Calculations on Zn2SeS (P4/mmm) (3 + 3 superlattice) with GGA-PBEsol yield a volume of 17 Å³ per atom.
With DFT-LDA, we obtain for ZrTaV4 (F-43m) (1 + 1 superlattice) a volume of 15 Å³ per atom.
Calculations on orthorhombic Mo-W-Pt-Pd compound MoWPt2Pd2 (No. 25) (2 + 2 superlattice) with MACE-MPA-0 (machine-learned potential) yield a volume of 15 Å³ per atom.
With PET-MAD-S 1.6 (machine-learned potential), we obtain for tetragonal PbSSe (No. 127) (1 + 1 superlattice) a volume of 26 Å³ per atom.
With r2SCAN meta-GGA, we obtain for tetragonal Zr-Rh-Fe compound Zr4RhFe (No. 97) a volume of 19 Å³ per atom.
With r2SCAN meta-GGA, we obtain for tetragonal ZrTiSi (zirconium titanium silicide) (No. 129) (1 + 1 superlattice) a volume of 18 Å³ per atom.
With GGA-PBEsol, we obtain for rhombohedral AgInSTe (No. 160) a volume of 29 Å³ per atom.
With PET-OMat-S (machine-learned potential), we obtain for CoNiInSb (Pmn21) a volume of 17 Å³ per atom.
With r2SCAN meta-GGA, we obtain for B2 HfRh a volume of 17 Å³ per atom. Measurements on it find a volume of 16.80 Å³/atom (diffraction).
Calculations on orthorhombic TaMn2B (tantalum manganese boride) (No. 63) with HISS yield a volume of 11 Å³ per atom.
Calculations on LiNaTa2Se6 (Amm2) with GGA-PBEsol yield a volume of 32 Å³ per atom.
With GGA-PBEsol, we obtain for orthorhombic Al2Ca2Ga2GeSn (No. 65) (1 + 1 superlattice) a volume of 20 Å³ per atom.